DFT results

Compound, Space group, Case, lab value, Theory, Remark, Volume [Å³ per atom]
Sb3As, R-3m, +1.5% biaxial strain in the (0001) plane, -, DFT (LDA), -, 28.0
Al2AsP, P-4m2, -1.5% uniaxial strain along [001], -, PBE+D3(BJ), -, 21.3
Sn2GeSiO8, "Pmmm, No. 47", -1.6% uniaxial strain along [100], -, MACE-MPA-0 (machine-learned potential), -, 10.8
γ-silicon nitride, -, -, "Si3N4 (P63/m): volume 10.39 Å³/atom (150 K, diffraction)", RPBE, -, 8.6
Cu2NiIr, "Pmm2, No. 25", -, -, DFT-PBE, -, 12.5
GeSi3O8, "Imm2, No. 44", -, -, DFT-PBE, -, 8.5
Hf2CN, "Imma, No. 74", -, -, PET-OMat-S (machine-learned potential), -, 12.1
Mg2SSe, "P-4m2, No. 115", +2% biaxial strain in the (001) plane, -, DFT-PBEsol, -, 24.5
TiSiO4 (titanium orthosilicate), "C2, No. 5", at 4 GPa, -, PET-OMat-S (machine-learned potential), -, 15.4
C54 TiSi2, Fddd, at 2.5 GPa, TiSi2 (Fddd) at ambient pressure: volume 14.14 Å³/atom (diffraction), DFT-PBE, -, 13.9
AlLuLa2O6, "C2/m, No. 12", -, -, DFT (LDA), -, 12.3
Pb2SeTe, P4mm, -0.5% uniaxial strain along [001], -, MACE-MPA-0 (machine-learned potential), -, 33.2
Ru5GeSi2, "P2/m, No. 10", -, -, DFT-PBE, -, 13.4
Sn3Ge3N8, "Imm2, No. 44", -, -, DFT-PBE, -, 12.0
CaAl2ZrO6, Imm2, -, -, SevenNet-0 (machine-learned potential), -, 10.2
Hf2ZrVO8, C2/m, -, -, MACE-MPA-0 (machine-learned potential), -, 10.7
zinc blende magnesium sulfide, -, -, MgS (Fm-3m): volume 17.61 Å³/atom (diffraction), DFT-PBEsol, -, 22.5
CuAlO2 (copper aluminum oxide), "R3m, No. 160", -, CuAlO2 (R-3m): volume 10.04 Å³/atom (diffraction), DFT (LDA), -, 10.6
BiBaLi, "P-62m, No. 189", -1% uniaxial strain along [0001], -, PBE+D3(BJ), -, 32.4
CdYRbN2, "P222, No. 16", -1.2% biaxial strain in the (100) plane, -, DFT-PBEsol, -, 23.6
MgZnO2, Cm, -1% biaxial strain in the (010) plane, -, rigid-ion Morse (force field), -, 11.8
SnAuInLi, "F-43m, No. 216", -, -, PET-OMat-S (machine-learned potential), -, 21.1
Zr3HfSi4Se4, "I4mm, No. 107", -, -, MACE-MPA-0 (machine-learned potential), doubtful: it relaxed to a cell whose proportions differ from the given one's by over 8%, 18.5
Al4ZnMgO8, "F-43m, No. 216", +0.75% biaxial strain in the (001) plane, -, rigid-ion Morse (force field), -, 9.4